DFT results

1. LiH (space group Fm-3m): SCAN sound velocity, longitudinal 10.8 km s⁻¹, v_T 7.36 km s⁻¹, Θ_D 1189 K; vs experiment: longitudinal speed of sound = 10.67 km/s (polycrystal, 298 K, 6Li isotope, ultrasound), transverse speed of sound = 6.75 km/s (polycrystal, 298 K, 7Li isotope, ultrasound), Debye temperature = 1083 K (300 K, from elastic constants, from ultrasonic elastic constants)
2. AuLaSb2 (space group P4/nmm): SCAN sound velocity, longitudinal 3.47 km s⁻¹, v_T 1.82 km s⁻¹, Θ_D 204 K
3. MgCu2 (space group Fd-3m): RPBE sound velocity, longitudinal 4.85 km s⁻¹, v_T 2.53 km s⁻¹, Θ_D 340 K; vs experiment: Debye temperature = 332 K (C15)
4. bcc Li: AM05 sound velocity, longitudinal 5.85 km s⁻¹, v_T 2.79 km s⁻¹, Θ_D 300 K; vs experiment: longitudinal speed of sound = 6030 m/s, transverse speed of sound = 2.8 km/s, Debye temperature = 344 K (calorimetric, limit T to 0 K)
5. AlSb: revTPSS sound velocity, longitudinal 4.71 km s⁻¹, v_T 2.65 km s⁻¹, Θ_D 283 K; vs experiment: longitudinal speed of sound = 4.85 km/s (298 K), transverse speed of sound = 2.84 km/s, Debye temperature = 292 K (referred to 0 K)